With PBE, we obtain for Cd6TeS2Se3 in Cm a formation energy of -0.47 eV per atom.
With PBEsol, we obtain for ordered In0.2Ga0.8Sb in R3m, rhombohedral (-0.5% uniaxial strain parallel to [0001]) a mean transverse strain of 0.117 %.
Calculations on TlMnF3 in Pm-3m, cubic (ε = +2.25% along [001], all other strain components zero) with LDA (remark: doubtful) yield an electron effective mass of 0.48 electron masses.
With PBEsol, we obtain for Mg2LuB6 in Cmmm a density of states within about 0.2 eV of the Fermi level of 0.184 states/eV per atom.
With HSE06@PBE, we obtain for GaAlBAs3 in P3m1, trigonal (+0.8% equibiaxial strain in (0001)) a calculated band gap of 0.76 eV.
Calculations on PbFCl-type ZrOS (+1.5% equibiaxial strain in (001)) with LDA yield a volume of 13.4 Å³ per atom. Measurements on unstrained ZrOS (P213) find a volume of 15.40 Å³/atom (diffraction).
Calculations on CaBe2Sb2 in P-3m1, trigonal with PET-OMAD-S (machine-learned potential) yield a formation energy of -0.31 eV per atom.
With r²SCAN, we obtain for PbSi7C8 in P3m1, trigonal (ε = +1.5% along [0001], all other strain components zero) a calculated band gap of 0.30 eV.
Calculations on HfTaNb2C4 in C2/m, monoclinic with MACE-MPA-0 (machine-learned potential) yield a formation energy of -0.72 eV per atom.
With PBE, we obtain for PtRu2NiSi4 in Pm, monoclinic (remark: doubtful: it includes the strain energy of another functional's geometry) a formation energy of -0.64 eV per atom.
With PBE, we obtain for AlH3 in R-3c (-0.8% biaxial strain in the (0001) plane) (remark: doubtful) a lattice constant a of 4.455 Å. Experimentally, unstrained AlH3 (α, R-3c) has a = 4.449, c = 11.804 Å.
With r²SCAN, we obtain for Na7VO6 in R3 a largest spin moment on one atom of 0.000 μB.
Calculations on Hf4S5SeTe2 in P3m1, trigonal (external pressure of 2 GPa) with PBE+D3(BJ) yield a density of states within about 0.4 eV of the Fermi level of 0.434 states/eV per atom.
Calculations on GaAl4As4Sb in R3m, rhombohedral with PBE yield a lattice constant a of 4.127 Å, a lattice constant c of 50.60 Å, a density of 4.000 g/cm³, a mean distance to the nearest neighbour of 2.501 Å, a shortest distance from Sb to its first shell of neighbours of 2.605 Å and a longest distance from Sb to its first shell of neighbours of 2.681 Å.
With LDA, we obtain for CdCrS2 in R3m, rhombohedral a magnetic moment of 1.00 μB per atom.
Calculations on Mg2SiGeO6 in R3, rhombohedral with PBE yield a density of 4.258 g/cm³, a mean distance to the nearest neighbour of 1.867 Å, a lattice constant a of 4.902 Å, a lattice constant c of 13.79 Å and a mean distance from the Si site to its 6 nearest neighbours of 1.823 Å.
Calculations on Ni4MgGe in P-6m2, hexagonal with PBEsol yield a formation energy of -0.17 eV per atom.
With SevenNet-l3i5 (machine-learned potential), we obtain for Sr3Zr2O7 in I4/mmm a volume of 15.5 Å³ per atom.
Calculations on α-Co in P63/mmc, hexagonal with RPBE yield a volume of 11.3 Å³ per atom. Experimentally, it has a volume of 11.07 Å³/atom (diffraction).
With MACE-MPA-0 (machine-learned potential), we obtain for ordered PtGe0.5Si0.5 in Pmc21, orthorhombic (-1.5% equibiaxial strain in (001)) a volume of 15.8 Å³ per atom.
Calculations on TiNbCo4 in Pmma, orthorhombic with PET-OMat-S (machine-learned potential) yield a shear modulus (Hill average) of 104.7 GPa, a Young's modulus (Hill average) of 266.3 GPa, a Poisson's ratio (Hill average) of 0.272, a longitudinal speed of sound in a polycrystal of 6.319 km/s, a transverse speed of sound in a polycrystal of 3.535 km/s and an elastic Debye temperature of 505.6 K.
Calculations on a 2D slab of NbWSe3S with PBEsol yield a lattice constant a of 6.632 Å, a lattice constant b of 11.52 Å, a mean distance to the nearest neighbour of 2.480 Å, a height between the outermost atoms of 3.391 Å, a shortest distance from S to its first shell of neighbours of 2.404 Å and a longest distance from S to its first shell of neighbours of 2.451 Å.
With CHGNet 0.3.0 (machine-learned potential), we obtain for ordered ZnSe0.5Te0.5 in R3m, rhombohedral (-2% uniaxial strain parallel to [0001]) a volume of 26.5 Å³ per atom.
Calculations on Ge5Si in P2/m with SevenNet-l3i5 (machine-learned potential) yield an elastic Debye temperature of 304.0 K.
Calculations on PbHgTe2 in P3m1, trigonal with LDA yield a formation energy of -0.08 eV per atom.
Calculations on Zn4Sn2SiGeO12 in R3, rhombohedral with HSE06@PBE yield a calculated band gap of 3.26 eV.
Calculations on Ti in R-3m, rhombohedral with MEAM (force field) yield an energy relative to the P6/mmm structure of -127.0 meV/atom.
Calculations on InAl5P6 in P31m, trigonal with PBE yield a hole mass (harmonic mean over directions) of 0.400 m_e, a shear modulus (Hill average) of 42.88 GPa, a Young's modulus (Hill average) of 108.8 GPa, an elastic constant C11 of 141.1 GPa and an elastic constant C12 of 53.57 GPa.
With SevenNet-l3i5 (machine-learned potential), we obtain for NbWCo4 in P-6m2, hexagonal (+1.2% shear deformation between [0001] and [1-100]) an energy relative to the unstrained cell of 0.315 meV/atom and a shear stress of 0.682 GPa.
With PET-OMAD-S (machine-learned potential), we obtain for W5Mo2C7 in Cm, monoclinic a formation energy of -0.23 eV per atom.
With PBE, we obtain for NaCl-type SnSb a density of states within about 0.2 eV of the Fermi level of 0.481 states/eV per atom and a mean Fermi velocity of 12.75 10⁵ m/s.
With LAK, we obtain for HfSnO4 in P-4m2, tetragonal a calculated band gap of 2.89 eV.